DFT results

LAK predicts that layered LiVO2 (remark: in its own antiferromagnetic order) has a magnetic moment of 0.00 μB/atom.

SCAN predicts that YTe3 in Cmcm has a lattice constant a of 4.310 Å, a lattice constant b of 26.208 Å and a lattice constant c of 4.312 Å.

QSGW with the vertex gives ZnSc2S4 in Fd-3m (r2SCAN-optimized structure) a computed band gap of 2.27 eV. In experiments on ZnSc2S4 (Fd-3m), the optical gap is 2.1 eV (spinel, optical absorption).

AM05 predicts that Cs2CdSn3Se8 in P2_12_12_1 has a formation energy of -0.66 eV/atom.

PBE+D3 predicts that δ-WC has a volume of 10.3 Å³/atom. Measurements on it find a volume of 10.38 Å³/atom (diffraction).

HSEsol gives CdSiP2 chalcopyrite (remark: the highest of several in any direction) a LO phonon at Γ of 522 cm⁻¹.

MS2 predicts that wurtzite-stannite Cu2CdGeS4 has a volume of 19.7 Å³/atom. In the lab, it shows a volume of 19.85 Å³/atom (diffraction).

PBE0 gives monoclinic ZrO2 in P2_1/c an elastic constant C33 of 286 GPa, an elastic constant C44 of 87.7 GPa and an elastic constant C66 of 130 GPa.

RPBE gives pyrite-type MnSe2 in Pa-3 a lattice constant a of 6.471 Å. Measurements on it find a = 6.43 Å (cubic).

r2SCAN+D4 gives Rb2CuCl4 in Cmce an isotropic shear modulus of 8.88 GPa, an isotropic Young's modulus of 23.1 GPa, an isotropic Poisson's ratio of 0.301, an elastic constant C11 of 46.5 GPa, an elastic constant C12 of 12.5 GPa and an elastic constant C13 of 12.5 GPa.

LAK gives half-Heusler ZrCoSb a volume of 19.4 Å³/atom.

PBEsol, at 300 K with vibrations, on the crystal relaxed again in that predicts that cubic Mg2Si has a volume of 21.4 Å³/atom. In experiments on it, the volume is 21.34 Å³/atom (diffraction).

DFT (r2SCAN) gives calcium ferrite-type SrIn2O4 a lattice constant c of 11.533 Å. Experimentally, it has a = 9.809, b = 3.265, c = 11.449 Å (diffraction, on the paper's own axes).

r2SCANh predicts that Tl3PS4 in Pnma has a lattice constant a of 8.900 Å, a lattice constant b of 10.974 Å and a lattice constant c of 9.108 Å. As measured, it has a = 8.733, b = 10.849, c = 8.959 Å (diffraction, on the paper's own axes).

rev-vdW-DF2 gives hexagonal MnPtGa (remark: in its own antiferromagnetic order) a magnetic moment of 0.00 μB/atom. As measured, MnPtGa (P63/mmc) has a saturation moment per atom of 0.8767 μB (Ni2In type, powder, 4 K, VSM magnetometry).

r2SCAN+rVV10 predicts that Magnéli phase V4O7 has a volume of 9.9 Å³/atom. Measurements on V4O7 (P-1) find a volume of 10.04 Å³/atom (diffraction).